Hg2CrGe2 in Imm2 was studied in DFT (r2SCAN), where its net magnetic moment μ equals 0.8 μB per atom.

Within PBE+U, MgCrF$_5$ in C2/c is found to have a net magnetic moment μ of 0.4 μB per atom.

Within DFT (r2SCAN), MoVSeTe$_3$ in P3m1 is found to have a net magnetic moment μ of 0.2 μB per atom.

Within PBE+D3(BJ), VHfSSe$_3$ in Pm is found to have a net magnetic moment μ of 0.2 μB per atom.

Within LDA (VWN), Mn$_2$GeB in Pmn2$_1$ is found to have a net magnetic moment μ of 0.7 μB per atom.

Within DFT-PBE, Zr$_2$Fe$_3$Si in P6$_3$/mmc is found to have a net magnetic moment μ of 0.7 μB per atom.

Within PBE+D3(BJ), Ti$_2$VS$_4$Se$_2$ in P3m1 (-3% biaxial strain parallel to (0001), zero out-of-plane strain) is found to have a net magnetic moment μ of 0.1 μB per atom.

Within DFT (LDA), a sheet of AgCrP2Se6 (+3.6% uniaxial strain in its plane, at right angles to a shortest lattice vector, other dimensions held) is found to have a net magnetic moment μ of 0.3 μB per atom.

Within optB86b-vdW, Co3Fe in R-3m is found to have a net magnetic moment μ of 1.8 μB per atom.

Within DFT-PBE, murashkoite (iron(III) phosphide) ((001) biaxial strain, ε = -1.5%) is found to have a net magnetic moment μ of 0.0 μB per atom.

ZnNi$_2$O$_4$ in Imma was studied in DFT (r2SCAN), where its net magnetic moment μ equals 0.1 μB per atom.

Within LDA (VWN), AgCuCo in P3m1 (remark: not the ground state) is found to have a net magnetic moment μ of 0.5 μB per atom.

Within DFT-PBE, CuGaCr$_2$Se$_6$ in R3 is found to have a net magnetic moment μ of 0.4 μB per atom.

Within DFT-PBE, TiNbO$_4$ in I$\bar{4}$m2 ((001) biaxial strain, ε = +1.2%) is found to have a net magnetic moment μ of 0.1 μB per atom.

Within PW91, NiCu2 in Fm-3m (on the lattice of NiPt2) is found to have a net magnetic moment μ of 0.0 μB per atom.

HfVO4 in P-421m (+2% biaxial strain in the (001) plane, other dimensions held) was studied in DFT-PBE, where its net magnetic moment μ equals 0.2 μB per atom.

Within DFT-PBE, chromous bromide (CrBr$_2$) in P4$_2$/mnm is found to have a net magnetic moment μ of 1.3 μB per atom.

Within RPBE, HfFe2 in Fd-3m is found to have a net magnetic moment μ of 1.0 μB per atom. As measured, it has a net moment of 1.12 μB/atom (at 4.2 K).

MnFeCoPd in Amm2 ((001) biaxial strain, ε = +1.5%) was studied in DFT-PBE, where its net magnetic moment μ equals 2.2 μB per atom.

Zn$_4$CoGaO$_7$ in P6$_3$/mmc was studied in PBE+U, where its net magnetic moment μ equals 0.3 μB per atom.

CsCl-type FeCo was studied in PW91, where its net magnetic moment μ equals 2.2 μB per atom. In the lab, it shows a saturation moment per atom of 2.4 μB (nearly complete atomic order).

Ni in Fm-3m was studied in revPBE, where its net magnetic moment μ equals 0.6 μB per atom. In the lab, it shows a saturation moment per atom of 0.6 μB (fcc).

TiReS4 in P-3m1 was studied in PBE+D3(BJ), where its net magnetic moment μ equals 0.1 μB per atom.

FeHg$_2$F$_6$ in P$\bar{3}$m1 was studied in DFT (r2SCAN), where its net magnetic moment μ equals 0.5 μB per atom.